Crystal  Symmetry  System  Functional  Remark  Result  experiment
rock salt tin selenide  Fm-3m  -  PBEsol  without LO-TO splitting  top optical phonon 36 cm-1  -
SnSi3Ge4  Pmm2  +2% equibiaxial strain in (001)  GFN1-xTB (tight binding)  -  volume 24.5 Å³/atom  -
Mg2SSe  P3m1  -  PBEsol  -  lowest optical phonon at the zone centre (negative if imaginary) 69.46 cm⁻¹  -
Ti2SiGe  Pmmm  +1.12% [001]/[010] shear strain  LDA  -  density of states within about 0.2 eV of the Fermi level 0.560 states/eV per atom; energy relative to the unstrained cell -0.205 meV/atom; shear stress -0.334 GPa  -
bismuth monotelluride  R-3m  -0.5% equibiaxial strain in (0001)  vdW-DF-cx  -  volume 33.0 Å³/atom  unstrained BiTe (P-3m1): volume 33.94 Å³/atom (diffraction)
CaGaN  P4/nmm  -0.8% equibiaxial strain in (001)  PET-OMAD-S (machine-learned potential)  -  energy relative to the unstrained cell 1.129 meV/atom; mean in-plane stress, positive in tension -1.480 GPa  -
BaZrIn6  P4/mmm  -  PET-MAD-S 1.6 (machine-learned potential)  -  energy of formation -0.33 eV/atom  -
Zn8SSe4Te3  P3m1  -  PBE  -  energy of formation -0.59 eV/atom  -
CuAlO2  P3m1  -  PBEsol  doubtful  density of states within about 0.2 eV of the Fermi level 0.295 states/eV per atom  -
hafnium disulfide  P42/nmc  -  PBE  -  volume 20.6 Å³/atom  -
hexagonal yttrium oxide  P-3m1  +4.5% [11-20]/[0001] shear strain  HSE06@PBE  -  theoretical smallest direct gap 6.295 eV  unstrained Y2O3 (Ia-3): band gap 5.6 eV (approximate)
lonsdaleite (carbon)  P63/mmc  -2% equibiaxial strain in (0001)  PBEsol  -  lattice constant a 2.448 Å; lattice constant c 4.162 Å; density 3.693 g/cm³; mean distance to the nearest neighbour 1.508 Å; shortest distance from C to its first shell of neighbours 1.508 Å; longest distance from C to its first shell of neighbours 1.555 Å  unstrained C (P63/mmc): a = 2.518, c = 4.178 Å (polycrystal, XRD); unstrained C (graphite, P63/mmc): density 2.25 g/cm³ (fibre)